Calculated properties

When rhombohedral Ni$_{3}$PtCo$_{3}$ (R3m) (ε_[0001] = +2%, uniaxial) is calculated with PBEsol, the atomic volume is 11 Å³ per atom.
We ran r2SCAN+D3(BJ) on HfZrSe2Te2 (P2/m) (-1.2% uniaxial strain along [001]) and found that its atomic volume is 28 Å³ per atom.
When B20 AlPt (P2$_{1}$3) is calculated with PBE, the atomic volume is 15 Å³ per atom.
When trigonal In$_{2}$AlAsBi$_{2}$ (P3m1) (2 GPa) is calculated with PBE, the atomic volume is 33 Å³ per atom.
When cubic Ga$_{4}$MgCdO$_{8}$ (F$\bar{4}$3m) (ε$_{biax}$ = +1% in the (001) plane) is calculated with GFN1-xTB (tight binding), the atomic volume is 12 Å³ per atom.
We ran PBEsol on L10 ZnPd (P4/mmm) (ε_[100] = -1%, uniaxial) and found that its atomic volume is 14 Å³ per atom. In the lab, unstrained ZnPd (P4/mmm) shows a volume of 14.06 Å³/atom (diffraction).
When YSc2InN4 (R-3m) is calculated with r2SCAN, the atomic volume is 13 Å³ per atom.
When BaHfSi3O9 (P-6c2) (-0.8% biaxial strain in the (0001) plane) is calculated with PBEsol, the atomic volume is 14 Å³ per atom. Experiment gives unstrained BaHfSi3O9 (P-6c2) a volume of 14.20 Å³/atom (diffraction).
We ran PET-MAD-S 1.6 (machine-learned potential) on cubic Co$_{7}$Ti$_{4}$Ge$_{6}$ (Im$\bar{3}$m) (ε_[111] = -1%, uniaxial) and found that its atomic volume is 13 Å³ per atom.
We ran PBEsol on monoclinic ordered Ta$_{1.5}$Nb$_{0.5}$O$_{5}$ (Pm) and found that its atomic volume is 14 Å³ per atom.
When orthorhombic AlMo$_{2}$W (Ama2) (ε_[001] = +2.4%, uniaxial) is calculated with LAK, the atomic volume is 16 Å³ per atom.
We ran PBE on trigonal FeMnV$_{3}$Ge$_{3}$ (P$\bar{3}$1m) and found that its atomic volume is 13 Å³ per atom.
We ran PBE on tetragonal manganese dioxide (P4$_{2}$nm) (ε$_{biax}$ = +1% in the (001) plane) and found that its atomic volume is 10 Å³ per atom. When unstrained MnO2 (P42/mnm) is measured, the volume is 9.26 Å³/atom (diffraction).
We ran PBEsol on rhombohedral aluminum antimonide (R$\bar{3}$m) (2 GPa) and found that its atomic volume is 22 Å³ per atom. As measured, AlSb (F-43m) at ambient pressure has a volume of 28.86 Å³/atom (diffraction).
We ran MACE-MPA-0 (machine-learned potential) on cubic Bi$_{2}$Zn$_{3}$ (Pn$\bar{3}$m) (6 GPa) and found that its atomic volume is 25 Å³ per atom.
We ran PBEsol+D3 on beta-gallium selenide (P6$_{3}$/mmc) and found that its atomic volume is 24 Å³ per atom. Measurements on GaSe (P63/mmc) find a volume of 24.24 Å³/atom (diffraction).
When MgZnO2 (Cm) is calculated with PBEsol, the atomic volume is 12 Å³ per atom.
When monoclinic PtVTe$_{4}$ (P2/m) is calculated with PBE+D3(BJ), the atomic volume is 25 Å³ per atom.
When cubic cesium hexafluorostannate (Fm$\bar{3}$m) is calculated with r2SCAN+D3(BJ), the atomic volume is 21 Å³ per atom.
When orthorhombic V$_{2}$Ca$_{2}$BaO$_{7}$ (Cmcm) is calculated with PBE+U, the atomic volume is 13 Å³ per atom.
When orthorhombic ordered Mg$_{0.75}$Zn$_{0.25}$O (Cmmm) is calculated with PET-OMAD-S+D3(BJ) (machine-learned potential), the atomic volume is 9 Å³ per atom.
We ran r2SCAN on monoclinic ordered W$_{0.4}$Mo$_{0.6}$ (C2/m) (ε_[100] = +0.75%, uniaxial) and found that its atomic volume is 16 Å³ per atom.
When triclinic ordered Ta$_{0.5}$Nb$_{0.5}$P (P1) (Cm atomic arrangement) is calculated with PET-MAD-S 1.6+D3(BJ) (machine-learned potential), the atomic volume is 16 Å³ per atom.
We ran r2SCAN on BeS2 (Cccm) and found that its atomic volume is 21 Å³ per atom.